According to DFT (r2SCAN), skutterudite iridium triphosphide has a calculated band gap of 0.30 eV.
According to DFT (r2SCAN), Ca₃ZrCAs₂ (P6̄m2, #187) has a calculated band gap of 0.00 eV.
According to BLYP, SnSiGe2O8 (P-1) (-0.5% biaxial strain in the (001) plane) has a calculated band gap of 1.18 eV.
According to revPBE, Pt₁₀Tl₂AsP (Pmmm, #47) (-0.8% uniaxial strain along [100]) has a calculated band gap of 0.00 eV.
According to DFT (PBEsol), LaCo₂B₂ (I4/mmm, #139) has a calculated band gap of 0.00 eV. As measured, it has a band gap of 0 eV (metallic, no gap).
At the HSE06@PBE level, Li₂TaNbO₆ (R3, #146) (-1.5% uniaxial strain along [0001]) shows a calculated band gap of 5.49 eV.
According to hybrid DFT (HSE06), a free-standing 2D crystal of ScSb₃Se₂Te₄ (+4.8% uniaxial strain in its plane, at right angles to a shortest lattice vector) has a calculated band gap of 1.15 eV.
At the rSCAN level, KMgSb (P4/nmm, #129) shows a calculated band gap of 1.66 eV.
At the HSE06@PBE level, GeSiO4 (I-4) shows a calculated band gap of 6.52 eV.
At the HSE06@PBE level, beryllia (P4₂/mnm, #136) (-2% biaxial strain in the (001) plane) shows a calculated band gap of 9.27 eV. In experiments on unstrained BeO (wurtzite, P63mc), the band gap is 10.6 eV.
According to GW (G0W0@PBE), cubic strontium hafnate (Pm3̄m, #221) has a calculated band gap of 5.48 eV. Experimentally, SrHfO3 (Pm-3m) has a band gap of 6.1 eV (cubic perovskite).
According to GW (G0W0@PBE), CaMgTe2 (P3m1) (+1.2% biaxial strain in the (0001) plane) has a calculated band gap of 3.44 eV.